Computed values

We ran rev-vdW-DF2 on Hf3SSe2Te3 in P3m1 (-1.6% biaxial strain in the (0001) plane) and found that its volume is 26 Å^3/atom.

When As1 Au3 Ba6 Sb2 in C2/c is calculated with r2SCAN meta-GGA, the volume is 34 Å^3/atom.

When Ag4 O1 S1 Sn2 Te6 Zn2 in Cm is calculated with r2SCAN meta-GGA, the volume is 28 Å^3/atom.

We ran r2SCAN meta-GGA on Ge4 Hf3 Ru4 in Immm and found that its volume is 16 Å^3/atom.

We ran rev-vdW-DF2 on Ca1 Cl2 S1 Sr1 in P2/m and found that its volume is 28 Å^3/atom.

When O3 Pb1 Zn1 in R32 (ordered, space group R32, 57% unlike pairs) is calculated with r²SCAN+rVV10, the volume is 12 Å^3/atom.

We ran r2SCAN meta-GGA on Y2ZnIn in Fm-3m and found that its volume is 25 Å^3/atom.

We ran EAM (force field) on Co3 Cu5 Pt4 in P3m1 and found that its volume is 13 Å^3/atom.

We ran r2SCAN meta-GGA on Co2 Ni1 Si3 Ti3 in Cm (biaxial ε$_{∥}$ = +1.5%, (001) plane) and found that its volume is 14 Å^3/atom.

When Ru3NiSi4 in R3 is calculated with DFT (PBEsol), the volume is 12 Å^3/atom.

When C17H22B10 in P-1 (at 6 GPa) is calculated with r²SCAN+D4, the volume is 7 Å^3/atom. When C17H22B10 (P-1) at ambient pressure is measured, the volume is 9.63 Å³/atom (293 K, diffraction).

We ran MS0 on Fe2 Te3 Tl1 in Cmcm (moments aligned in the same direction) (remark: doubtful) and found that its volume is 28 Å^3/atom.

We ran r2SCAN meta-GGA on K2HgSnS2Te2 in Fmm2 and found that its volume is 38 Å^3/atom.

When HfPtSSe3 in Pm is calculated with HSE06+D3, the volume is 22 Å^3/atom.

When wurtzite ZnTe in P63mc (-3% biaxial strain in the (11-20) plane) is calculated with r2SCAN meta-GGA, the volume is 28 Å^3/atom. As measured, unstrained ZnTe (P63mc) has a volume of 27.59 Å³/atom (diffraction).

When Hf2SnSSe5 in Cm is calculated with rev-vdW-DF2, the volume is 25 Å^3/atom.

We ran DFT (PBEsol) on Al6 Nb1 Rh2 in Fmmm and found that its volume is 15 Å^3/atom.

When O5 S1 Sc2 in P1 (at p = 5 GPa) is calculated with HSE06 hybrid DFT, the volume is 12 Å^3/atom.

We ran DFT (PBEsol) on O12 Sn3 Sr1 Ti4 in Amm2 (at p = 8 GPa) and found that its volume is 12 Å^3/atom.

When Ga1 Ni9 Sc2 in P4/mmm (biaxial ε$_{∥}$ = +2.4%, (001) plane) is calculated with MACE-MPA-0 (machine-learned potential), the volume is 13 Å^3/atom.

We ran PET-OMat-S (machine-learned potential) on 2H-strontium nickelate (at p = 6 GPa) and found that its volume is 12 Å^3/atom.

When VNi2Al in P4/mmm (-1% biaxial strain in the (001) plane) is calculated with MS-PBEl, the volume is 12 Å^3/atom.

We ran rev-vdW-DF2 on V4ZrS10 in P-3m1 and found that its volume is 18 Å^3/atom.

When ordered Zn$_{0.875}$Hg$_{0.125}$Se$_{0.875}$Te$_{0.125}$ in P3m1 is calculated with r2SCAN meta-GGA, the volume is 24 Å^3/atom.